| crystal | space group | method | remark | result | lab value |
|---|---|---|---|---|---|
| wulfenite (PbMoO4) | I41/a | r2SCAN meta-GGA | - | ω_max(Γ) with LO-TO splitting 896 cm-1 | - |
| GdAg2 | I4/mmm | rev-vdW-DF2 | - | mean atomic volume 21.7 Å^3/atom | volume 21.84 Å³/atom (diffraction) |
| SrFe2As2 | I4/mmm | DFT (PBEsol) | - | lattice constant a 3.920 Å; lattice constant c 11.281 Å | a = 3.924, c = 12.364 Å (diffraction) |
| orthorhombic CaSiN2 | - | r²SCAN+D3 | - | lattice constant a 5.089 Å; unit-cell parameter b 10.138 Å; lattice constant c 14.763 Å | a = 5.123, b = 10.207, c = 14.823 Å (150 K, X-ray diffraction, on the paper's own axes) |
| cubic perovskite RbCoF3 | - | BEEF-vdW | in its own antiferromagnetic order | net spin moment 0.00 Bohr magnetons per atom | - |
| rock-salt CoO | - | optB88-vdW | in its own antiferromagnetic order | net spin moment 0.00 Bohr magnetons per atom | - |
| Ca3Cr2Si3O12 | Ia-3d | r²SCAN+U | - | lattice constant a 12.008 Å | a = 11.999 Å (garnet, 299 K, X-ray diffraction) |
| In2BP3O12 | P63/m | rev-vdW-DF2 | - | mean atomic volume 12.7 Å^3/atom | volume 12.42 Å³/atom (293 K, diffraction) |